- lead(II) oxide (PbO), 2D form, in-plane uniaxial ε = +2.4%, ⊥ shortest lattice translation: DFT-r2SCAN lattice constant a 4.694 Å, lattice constant b 5.790 Å, mean distance to the nearest neighbour 2.224 Å, height between the outermost atoms 2.708 Å, shortest distance from Pb to its first shell of neighbours 2.224 Å, longest distance from Pb to its first shell of neighbours 2.466 Å
- 1T-TaSe2 (space group P-3m1), +1% biaxial strain in the (0001) plane: rev-vdW-DF2 (remark: without LO-TO splitting) top optical phonon 257 cm-1
- cinnabar mercury telluride: DFT-PBEsol bulk modulus 32 GPa; vs observed: HgTe (4-coordinated): bulk modulus 42.3 GPa
- Sc5Ga2N7 (space group C2/m): DFT-PBEsol volume 10.7 Å³/atom
- monoclinic SnNa4O3 (space group Cc), biaxial ε∥ = -0.8%, (100) plane: DFT-r2SCAN longest distance from Sn to its first shell of neighbours 2.037 Å, strain normal to the (100) plane 0.493 %
- monoclinic Sn2SeTe3 (space group Pm): DFT-PBEsol calculated band gap 0.00 eV
- monoclinic Al2PAs (space group Cm): DFT-PBEsol (remark: doubtful) mean electron mass 0.31 m_e
- ZrWO5 (space group I4mm): DFT-r2SCAN volume 19.6 Å³/atom
- rhombohedral InFeO3 (space group R32), at 4 GPa: r2SCAN+rVV10 largest spin moment on one atom 3.806 μB
- orthorhombic Bi2V3Sc3 (space group Amm2), at 0.5 GPa: PET-OMat-S (machine-learned potential) volume 20.2 Å³/atom
- ZrTi2VSi4 (space group Pmm2): DFT-PBE density of states within about 0.2 eV of the Fermi level 0.578 states/eV per atom
- orthorhombic Al4CoLa (space group Pmma), -0.8% uniaxial strain parallel to [001]: DFT-PBEsol volume 17.6 Å³/atom; vs observed: unstrained Al4CoLa (Pmma): volume 18.40 Å³/atom (diffraction)
- hexagonal RuSi2 (space group P6/mmm): DFT-PBEsol density of states within about 0.2 eV of the Fermi level 0.561 states/eV per atom, energy relative to the fluorite structure 469.0 meV/atom
- B2 ruthenium aluminide, biaxial ε∥ = -1.2%, (001) plane: DFT-r2SCAN volume 13.2 Å³/atom; vs observed: unstrained RuAl (Pm-3m): volume 13.39 Å³/atom (diffraction)
- Co2InSb (space group P21), -0.75% uniaxial strain along [001]: DFT-r2SCAN calculated band gap 0.00 eV
- Hf3Ti2N5 (space group R-3m), -1% uniaxial strain along [0001]: PET-OMat-S (machine-learned potential) volume 10.9 Å³/atom
- monoclinic Al2Sc3N5 (space group C2/m), biaxial ε∥ = -1.5%, (100) plane: DFT-PBEsol volume 9.9 Å³/atom
- orthorhombic VZrHf2Si4 (space group Pmmm), at 12 GPa: DFT-PBE calculated band gap 0.00 eV
- GeBiSbSe4 (space group I-4m2): PET-OMAD-S (machine-learned potential) volume 25.9 Å³/atom
- tetragonal ZrAl2PbO6 (space group P4/mmm): DFT (LDA) (remark: doubtful: it includes the strain energy of another functional's geometry) energy of formation -2.87 eV/atom
- rhombohedral MgHgPb3Te5 (space group R3m), +0.8% uniaxial strain parallel to [0001]: DFT-PBE energy relative to the unstrained cell 0.248 meV/atom, uniaxial stress, positive in tension 0.314 GPa
- monoclinic Zn2SO4 (space group P2/c), biaxial ε∥ = +1.5%, (001) plane: PBE0@PBE calculated smallest direct gap 4.881 eV
- monoclinic Sn2Ag3Ni3 (space group Pm): PET-OMat-S (machine-learned potential) lowest optical phonon at the zone centre (negative if imaginary) 50.71 cm⁻¹
- orthorhombic SnSi2 (space group Imma), applied [100]–[001] shear of +4.5%: DFT-PBE mean distance to the nearest neighbour 2.452 Å, shortest distance from Sn to its first shell of neighbours 2.618 Å, longest distance from Sn to its first shell of neighbours 2.819 Å